First-principles data

crystal & space group & system & method & remark & result & observed \\
\hline
Na4 Pd1 Pt1 Se4 & Cm, #8 & - & r2SCAN+D3(BJ) & - & mean electronic dielectric constant ε_∞ 6.977; long-wavelength refractive index n_∞ averaged over polarisation directions 2.641 & - \\
ordered AlP₀.₅Sb₀.₅ & R3m, #160 & at a pressure of 1 GPa & PBEsol & without LO-TO splitting & top zone-centre optical mode 434 1/cm & - \\
Ag2 As1 P1 Sr2 & P6̄m2, #187 & - & PET-MAD-S 1.6+D3(BJ) (machine-learned potential) & without LO-TO splitting & top zone-centre optical mode 220 1/cm & - \\
Cu1 Mo2 Ti2 & I4/mmm, #139 & - & r2SCAN & - & enthalpy of formation -0.1 eV per atom & - \\
Pt1 S1 Se3 Te2 Zr2 & Cm, #8 & - & PET-OMat-S+D3(BJ) (machine-learned potential) & - & incompressibility 35 GPa & - \\
SnPbS2 & Pm & - & rev-vdW-DF2 & doubtful: the cells may differ in a second way, such as a distortion that only some of them made, so their differences needn't come from the stated change & calculated E_g (direct) 1.004 eV & - \\
Ba2LaBiO6 & R-3 & - & r2SCAN & - & cell parameter a 6.264 Å; c-axis length 15.06 Å; volumetric mass density 6.995 g/cm3; nearest-neighbor distance averaged over all atoms 2.260 Å & - \\
Ca1 La1 Mg1 O6 W1 & Cm, #8 & - & PBEsol & - & calculated electronic band gap 0.0 eV & - \\
Mg4 S2 Se1 Te1 & C2/m, #12 & - & PET-OMat-S (machine-learned potential) & - & atomic volume 21 Å^3/atom & - \\
Al2 Hf1 & P6/mmm, #191 & - & r2SCAN & - & average DOS within approximately ±0.4 eV of the Fermi level 0.460 states/eV per atom; maximum phonon frequency at Γ (simulation cell) 432.3 1/cm & - \\
ordered PbS₀.₂₅Se₀.₇₅ & P4/mmm, #123 & - & PBEsol & without LO-TO splitting & top zone-centre optical mode 173 1/cm & - \\
HfFe4Pd & F-43m & +6.75% shear strain between [110] and [001] & r2SCAN & without LO-TO splitting & top zone-centre optical mode 381 1/cm & - \\
InGaAl2Sb4 & P-4m2 & - & PBEsol & - & calculated E_g (direct) 0.465 eV & - \\
Ba3 S6 Y2 & I4/mmm, #139 & - & DD-r2SCANH & - & calculated E_g (direct) 3.209 eV & - \\
Sc2Se3 & Pnma & - & PBE0 & - & calculated electronic band gap 1.6 eV & Sc2Se3 (Fddd): band gap = 2.13 eV \\
wurtzite BP & - & -1.6% [0001] uniaxial strain & r2SCAN & - & atomic volume 11 Å^3/atom & unstrained BP (F-43m): volume = 11.68 Å³/atom (diffraction) \\
ordered AlAs₀.₂₅Sb₀.₇₅ & P4̄m2, #115 & - & PBEsol & - & stiffness matrix element C13 43.46 GPa; stiffness matrix element C33 84.52 GPa; stiffness matrix element C44 38.80 GPa; Voigt-Reuss-Hill Poisson ratio ν_VRH 0.274; hardness (Vickers, empirical estimate) 4.628 GPa; isotropic aggregate V_P 4.890 km/s & - \\
ScZrGe2As2 & P4mm & - & PBEsol & - & average DOS within approximately ±0.2 eV of the Fermi level 0.504 states/eV per atom & - \\
ordered Mg₀.₅Zn₀.₅O & P4̄m2, #115 & -4.5% (001) biaxial strain & rigid-ion Morse (force field) & - & atomic volume 12 Å^3/atom & - \\
C4 Cr1 Hf1 Si2 & P3m1, #156 & at the lattice parameters of HfMoSi₂C₄ & r2SCAN & - & frequency of the lowest Γ-point optical mode (negative values denote imaginary frequencies) 54.98 1/cm & - \\
In2 Sb1 Se1 & P4/mmm, #123 & - & PBEsol & without LO-TO splitting & top zone-centre optical mode 166 1/cm & - \\
Al7 Pt1 & C2/m, #12 & - & WC & - & average DOS within approximately ±0.2 eV of the Fermi level 0.334 states/eV per atom & - \\
Ga2 Pt1 Rh3 & P3̄m1, #164 & - & LDA & - & average DOS within approximately ±0.2 eV of the Fermi level 0.567 states/eV per atom & - \\
Al4 Cu3 Pt1 & P4/mmm, #123 & - & optB86b-vdW & - & average DOS within approximately ±0.2 eV of the Fermi level 0.262 states/eV per atom & - \\
Cr1 Ta10 V1 & C2/m, #12 & - & HSE06 & - & average DOS within approximately ±0.4 eV of the Fermi level 0.946 states/eV per atom & - \\
Al2 Fe1 Y1 & Cmcm, #63 & - & PBEsol+SOC & - & average DOS within approximately ±0.2 eV of the Fermi level 1.053 states/eV per atom; maximum atom-resolved spin moment 1.631 Bohr magnetons; largest orbital moment magnitude on any atom 0.111 Bohr magnetons & - \\
BaSrZn2O4 & Pmn21 & - & SevenNet-0+D3(BJ) (machine-learned potential) & - & transverse acoustic velocity v_T in polycrystalline form 2.687 km/s; Debye temperature Θ_D from the average sound velocity 363.6 K & - \\
wurtzite BeSe & P63mc & +1.5% shear strain between [1-100] and [11-20] & r2SCAN & - & elastic strain energy 0.682 meV/atom; shearing stress 0.847 GPa & - \\
Ge1 O4 Pb1 & P2₁/c, #14 & - & LDA & - & atomic volume 11 Å^3/atom & - \\
Br1 H2 I3 Na2 & Fmm2, #42 & - & LDA & - & electron effective mass 0.27 m0 & - \\
LaScNb2O8 & I-4 & - & evGW0@r2SCAN & - & calculated electronic band gap 5.7 eV & - \\
Ga1 N6 Sc2 Y3 & P4/mmm, #123 & - & PET-MAD-S 1.6 (machine-learned potential) & - & frequency of the lowest Γ-point optical mode (negative values denote imaginary frequencies) -236.3 1/cm & - \\